Calculated properties

Task: estimate the r2SCAN+rVV10 result for Zr3S4Te2 (space group P-3m1).
Answer: elastic stiffness coefficient c33 35.48 GPa, elastic stiffness coefficient c44 9.76 GPa and Poisson's ratio (Voigt–Reuss–Hill average) 0.229

Q: What does DFT-PBEsol give for CdMnCr4Se8 (space group F-43m) (in the MgMnCr4Se8 lattice)?
A: The computed E_gap is 0.24 eV.

Task: estimate the RPA@r2SCAN result for AlPTeSe3 (space group P1).
Answer: E_form -0.39 eV/atom

Q: What does DFT-PBEsol give for InGaAl4N6 (space group P3m1)?
A: The me* is 0.28 m_0.

Task: estimate the PET-OMat-S (machine-learned potential) result for SnGe3Si2N8 (space group R-3m).
Answer: E_form -0.16 eV/atom

Q: What does M06 give for K2PtS2 (space group Immm)?
A: The computed E_gap is 3.48 eV.

Task: estimate the PET-MAD-S 1.6 (machine-learned potential) result for In2Ga4AlP7 (space group Imm2) (+2% uniaxial strain along [100]).
Answer: mean atomic volume 22.0 Å³ per atom

Task: estimate the MACE-MPA-0 (machine-learned potential) result for Sc2ZnGeN4 (space group I-4) (remark: without LO-TO splitting).
Answer: top zone-centre optical mode 632 1/cm

Q: What does DFT-r2SCAN give for Hg3Te2Cl2 (space group I213) (remark: without LO-TO splitting)?
A: The top zone-centre optical mode is 184 1/cm.

Task: estimate the DFT-HSE06 result for ZrScRh10 (space group C2/m) (-2.25% uniaxial strain parallel to [100]).
Answer: computed E_gap 0.00 eV

Task: estimate the PET-MAD-S 1.6 (machine-learned potential) result for Ga2Al2PN3 (space group P3m1).
Answer: mean atomic volume 12.9 Å³ per atom

Q: What does evGW0@r2SCAN give for AlB4N5 (space group I-4m2) (+2% uniaxial strain parallel to [110])?
A: The computed E_gap is 4.68 eV.

Q: What does optB86b-vdW give for Al3InTe4 (space group I-42m) (remark: doubtful: it includes the strain energy of another functional's geometry)?
A: The E_form is -0.12 eV/atom.

Task: estimate the DFT-PBEsol result for CoMn (space group Pm-3m) (remark: without LO-TO splitting).
Answer: top zone-centre optical mode 274 1/cm

Q: What does N12 give for Cu2InGaTe4 (space group I-42m) (biaxially strained by +1.5% in the (001) plane, cell otherwise fixed) (remark: without LO-TO splitting)?
A: The top zone-centre optical mode is 202 1/cm.

Task: estimate the evGW@r2SCAN result for RbSe (space group Immm) (remark: doubtful: differences from other cells or methods may come from unequal k-meshes, smearings or other settings).
Answer: computed E_gap 4.18 eV

Q: What does DFT-r2SCAN give for Pt4Si3Ge (space group Pm)?
A: The density is 12.61 g/cm3, the average nearest-neighbor distance ⟨dNN⟩ is 2.425 angstrom, the a-axis lattice constant is 5.665 angstrom, the unit-cell parameter b is 3.626 angstrom, the unit-cell parameter c is 6.008 angstrom and the ∠(a, c) of the conventional cell is 90.19 deg.

Task: estimate the DFT-r2SCAN result for CsAgPo (space group P4/nmm).
Answer: min. optical phonon freq. at Γ (imag. as negative) 16.46 1/cm

Task: estimate the DFT (LDA) result for GeSbTe3 (space group R-3).
Answer: mean atomic volume 30.1 Å³ per atom

Q: What does DFT-r2SCAN give for In6P4AsSb (space group P3m1)?
A: The E_form is -0.32 eV/atom.

Task: estimate the DFT-PBEsol result for BaSeI (space group Immm).
Answer: E_form -1.71 eV/atom

Q: What does rVV10 give for La3N2 (space group R-3m)?
A: The bulk modulus B0 is 55 GPa.

Task: estimate the optPBE-vdW result for Li2PtAl (space group F-43m).
Answer: mean atomic volume 13.9 Å³ per atom
As measured, it has a volume of 13.47 Å³/atom (diffraction).

Task: estimate the B3LYP result for MgHgSe2 (space group C2/m).
Answer: computed minimum vertical band gap 2.473 eV

Task: estimate the SevenNet-0 (machine-learned potential) result for Mg5Se2Te3 (space group I-4m2) (+0.8% uniaxial strain parallel to [001]).
Answer: energy difference ΔE with respect to the unstrained lattice 0.169 meV atom⁻¹ and σ (uniaxial, tension positive) 0.218 GPa

Q: What does DFT-PBEsol give for VW (space group Fd-3m) (remark: without LO-TO splitting)?
A: The top zone-centre optical mode is 292 1/cm.

Task: estimate the EAM (force field) result for hcp Ru (space group P63/mmc) (+3% uniaxial strain along [11-20], other dimensions held).
Answer: energy difference ΔE with respect to the unstrained lattice 13.18 meV atom⁻¹ and σ (uniaxial, tension positive) 9.205 GPa

Task: estimate the SCAN+rVV10 result for WPt2 (space group Immm) (-1.5% uniaxial strain along [100]).
Answer: electronic DOS in a window of about ±0.2 eV centered on the Fermi energy 0.479 states/eV per atom, mean carrier speed at the Fermi energy 6.516 10⁵ m/s, energy difference ΔE with respect to the unstrained lattice 4.986 meV atom⁻¹ and σ (uniaxial, tension positive) -7.728 GPa

Task: estimate the DFT-HSE06 result for LaAlTe2 (space group Pm) (-3.6% uniaxial strain parallel to [001]).
Answer: computed E_gap 0.73 eV

Q: What does PET-OMAD-S (machine-learned potential) give for Ti3Mo2Ge3C8 (space group P3m1)?
A: The min. optical phonon freq. at Γ (imag. as negative) is 36.67 1/cm.

Task: estimate the rVV10 result for Sb4Se4I3Cl (space group Cm) (remark: without LO-TO splitting).
Answer: top zone-centre optical mode 198 1/cm

Q: What does PET-OMAD-S (machine-learned potential) give for Cd2ZnSeTe2 (space group C222)?
A: The E_form is -0.35 eV/atom.